Calculated properties

- beta-dialuminium titanium pentaoxide in #63, uniaxial [001] strain of -1%: DFT (r2SCAN) cell parameter a 3.610 angstrom, lattice constant b 9.358 angstrom, unit cell dimension c 9.568 angstrom, calculated density 3.736 g/cc, average nearest-neighbor distance 1.852 angstrom, shortest O–neighbor distance in the first coordination shell 1.826 angstrom; vs measured: Al2TiO5 (orthorhombic pseudobrookite type, Cmcm): a = 3.593, b = 9.431, c = 9.637 Å (powder, 300 K, Cmcm setting, time-of-flight neutron diffraction, on the paper's own axes); unstrained Al2TiO5 (orthorhombic, Cmcm): density = 3.67 g/cm³ (298 K)
- HgCr2O4 (mercury chromite) in #141, -3% isotropic strain within the (100) plane: GW (G0W0@r2SCAN) calculated min. direct gap 2.029 eV
- VPbO2 in #166, spin-parallel state: DFT (r2SCAN) net magnetization 0.4 Bohr magnetons per atom
- MnBi2O6 in #162: DFT (r2SCAN) (remark: doubtful: the cell's symmetry or starting geometry may have kept it from a lower structure) net magnetization 0.3 Bohr magnetons per atom
- Mn2CrGa3 in P4/mmm: DFT-PBEsol (remark: not the ground state) electronic density of states near the Fermi level (within about 0.4 eV) 0.770 states/eV per atom, spin polarization around the Fermi energy 23.73 %, maximum local spin moment 2.569 μ_B
- SnGe4Se5 in C2/m, +1% uniaxial strain along [100]: DFT-PBEsol calculated bandgap 0.0 eV
- GeSiC in #46, at p = 1.5 GPa: DFT-PBEsol atomic volume 13 Å³ per atom
- ScHf3C2Te2 in #164, P-3m1 configuration, 0% heteroatomic pairs: DFT (r2SCAN) calculated density 10.09 g/cc, average nearest-neighbor distance 2.488 angstrom, cell parameter a 3.530 angstrom, unit cell dimension c 26.23 angstrom
- MgCdZnSe3 in P63mc: hybrid DFT (HSE06) cell parameter a 4.190 angstrom, unit cell dimension c 20.61 angstrom, calculated density 4.653 g/cc, average nearest-neighbor distance 2.536 angstrom, shortest Mg–neighbor distance in the first coordination shell 2.563 angstrom, maximum distance from Mg to its first-shell neighbors 2.584 angstrom
- Zr3Sn in #63, constrained to the Ti3Sn lattice: DFT-PBEsol calculated bandgap 0.0 eV; vs measured: unstrained Zr3Sn (A15, Pm-3n): band gap = 0 eV (a metal, no gap)
- ZrPt2SSe5 in #156: r2SCAN+D3(BJ) enthalpy of formation -0.8 eV/atom
- GeCu2O4 in #15, -1% isotropic strain within the (110) plane: hybrid DFT (HSE06) calculated bandgap 3.2 eV
- AlCu7 in #10: BEEF-vdW electronic density of states near the Fermi level (within about 0.2 eV) 0.285 states/eV per atom
- ScAgCu2F8 in #82, +3.6% isotropic strain within the (001) plane: r2SCAN+D3(BJ)-ATM atomic volume 12 Å³ per atom
- BaCu2S4 in I41/a: MACE-MPA-0 (machine-learned potential) (remark: without LO-TO splitting) highest optical phonon frequency at Γ 344 cm^-1
- CaMgCo2Si2 in P-3m1: mBEEF (remark: doubtful: it includes the strain energy of another functional's geometry) enthalpy of formation -0.4 eV/atom
- Li2PdBr6 in R-3: rev-vdW-DF2 atomic volume 25 Å³ per atom
- Ag2FeGeSe4 in #31: SevenNet-0 (machine-learned potential) (remark: not the ground state) atomic volume 25 Å³ per atom
- S (elemental sulfur) in #139, at p = 1 GPa: DFT (LDA) (remark: without LO-TO splitting) highest optical phonon frequency at Γ 732 cm^-1; vs measured: S (orthorhombic S8, Fddd) at ambient pressure: highest zone-centre phonon = 470 cm⁻¹ (powder, Raman)
- Ni2CoCuSn4 in #164: SevenNet-l3i5 (machine-learned potential) modulus of rigidity (Hill average) 19.69 GPa, aggregate Young's modulus Y (VRH) 55.58 GPa, stiffness matrix element C11 122.3 GPa, stiffness matrix element C12 110.3 GPa, stiffness matrix element C13 83.36 GPa, stiffness matrix element C33 145.2 GPa
- rock-salt InP in Fm-3m, -1.5% biaxial strain in the (001) plane, other dimensions held: MS2 electronic density of states near the Fermi level (within about 0.2 eV) 0.487 states/eV per atom, mean Fermi velocity ⟨vF⟩ 7.104 10⁵ m/s
- Ru5Ni2Ge4 in #156: PBEsol+DMFT largest lasting magnetic moment of any d shell in the paramagnetic regime 0.440 μ_B, largest instantaneous d-electron local moment 1.631 μ_B, quasi-particle mass in units of the bare band mass 1.365
- IrRh3Al12 in Imm2, +1.8% shear strain between [100] and [001]: BLYP electronic density of states near the Fermi level (within about 0.4 eV) 0.209 states/eV per atom
- Mg6Pt8ZnCd in #65: DFT-PBEsol atomic volume 15 Å³ per atom